Calculated properties

compound; space group; system; theory; remark; volume [Å³/atom]; measured
NaCl-type tin selenide; -; +0.75% uniaxial strain along [001]; PBE; -; 27.9; unstrained SnSe (Fm-3m): volume 27.27 Å³/atom (diffraction)
Zn4PTe2Br; Pmm2; -; PBEsol; -; 26.2; -
MoWS4; P-3m1; -1% biaxial strain in the (0001) plane; LDA; -; 16.6; -
SnPbSSe; R3m; +1.6% biaxial strain in the (0001) plane; PET-MAD-S 1.6 (machine-learned potential); -; 27.5; -
GaAlNP; P3m1; +1.2% uniaxial strain along [11-20]; LDA; -; 15.2; -
hcp Ag; P63/mmc; -; CHGNet 0.3.0 (machine-learned potential); -; 18.0; volume 17.81 Å³/atom (diffraction)
InSe (indium monoselenide); Pnnm; -; MACE-MPA-0 (machine-learned potential); doubtful: it relaxed to a cell whose proportions differ from the given one's by over 8%; 28.7; -
PdCo; R-3m; -; PBEsol; -; 12.8; -
Al4Ni2CoCu; Pmmm; +2% uniaxial strain along [010]; PET-OMat-S (machine-learned potential); -; 12.2; -
layered lithium cobalt oxide; R-3m; at 10 GPa; PBEsol; -; 7.5; LiCoO2 (R-3m) at ambient pressure: volume 8.04 Å³/atom (298 K, diffraction)
Sb2PI; P3m1; at 3 GPa; PBE+D3(BJ); -; 25.8; -
SnSiO4; Cmmm; at 3 GPa; PET-OMAD-S (machine-learned potential); -; 9.8; -
KLaTiO4; P4/nmm; -0.8% biaxial strain in the (001) plane; r2SCAN; -; 14.1; unstrained KLaTiO4 (P4/nmm): volume 14.20 Å³/atom (298 K, diffraction)
SiGe7; Amm2; +1% uniaxial strain along [010]; PBE; -; 23.6; -
CuSnCd2O4; P4mm; -; r2SCAN+D3(BJ); -; 13.7; -
AgCsO; I4/mmm; -; PBEsol; -; 26.1; volume 26.96 Å³/atom (diffraction)
GaInSe2; P-6m2; -; PET-OMAD-S+D3(BJ) (machine-learned potential); -; 25.1; -
Ag2SeP; R-3m; -; PBE; -; 19.3; -
Ru2CSi; P21; -; MACE-MPA-0 (machine-learned potential); -; 12.3; -
ZrPb3O5; I4/mcm; -; LDA; -; 15.5; -
Na2CuSi2O6; P21/c; -; PBE; -; 13.5; -
SnGe2Si3N8; C2; -2.4% biaxial strain in the (001) plane; PBE; -; 10.9; -
tetragonal BaTiO3; P4mm; +1.2% biaxial strain in the (110) plane; rigid-ion Morse (force field); doubtful; 13.0; unstrained BaTiO3 (P4mm): volume 12.86 Å³/atom (diffraction)
Zn3Hg3SeTe5; P3m1; -; LDA; -; 29.6; -
Mo2Ti; Fmmm; +2% uniaxial strain along [010]; PBE; -; 16.1; -
Al2Sc5N7; C2/m; -; PBE; -; 10.7; -
calcite calcium carbonate; R-3c; -0.8% biaxial strain in the (0001) plane; r2SCAN; -; 12.3; unstrained CaCO3 (R-3c): volume 12.27 Å³/atom (diffraction)
TiVC2; Pmmm; -; PBEsol; -; 9.6; -
Re2S3Se; Cm; -; PBE+D3(BJ); -; 17.8; -
WSeS (tungsten sulfoselenide); P-3m1; -; GFN1-xTB (tight binding); -; 17.9; -
Pb2ZrTiO6; Fm-3m; at 5 GPa; r2SCAN; -; 12.9; -
Nb4Ta2AsP5; Imm2; -1.5% biaxial strain in the (001) plane; PET-OMAD-S (machine-learned potential); -; 15.6; -